First-principles data

pyrite-type osmium ditelluride
functional: LAK
volume: 23.1 Å³/atom
experiment: volume 21.81 Å³/atom (diffraction)

SnSi3O8 (No. 5)
functional: rigid-ion Morse (force field)
volume: 14.8 Å³/atom

Al4PAs3 (No. 25)
functional: HSE06@PBE
calculated smallest direct gap: 2.073 eV

Ga2AlP3 (No. 156), under biaxial strain of +2.4% in the (0001) plane
functional: PBE+D4
energy relative to the unstrained cell: 13.64 meV/atom
mean in-plane stress, positive in tension: 4.356 GPa

MoMnHgAl9 (P-6m2)
functional: MACE-MPA-0 (machine-learned potential)
remark: without LO-TO splitting
highest zone-center phonon frequency: 306 cm-1

cubic cadmium sulphide (No. 216), under biaxial strain of +2% in the (001) plane
functional: DFT-LDA
energy relative to the unstrained cell: 3.008 meV/atom
mean in-plane stress, positive in tension: 0.984 GPa

Tl3SbS3 (No. 160)
functional: rSCAN
hole mass (harmonic mean over directions): 0.507 m_e
experiment: hole mass 0.88 m_e (heavy holes, 10 K, from exciton line shapes in wavelength-modulated reflection)

Al4As3Sb (No. 160), under biaxial strain of +2.4% in the (10-10) plane
functional: PET-OMAD-S+D3(BJ) (machine-learned potential)
volume: 24.3 Å³/atom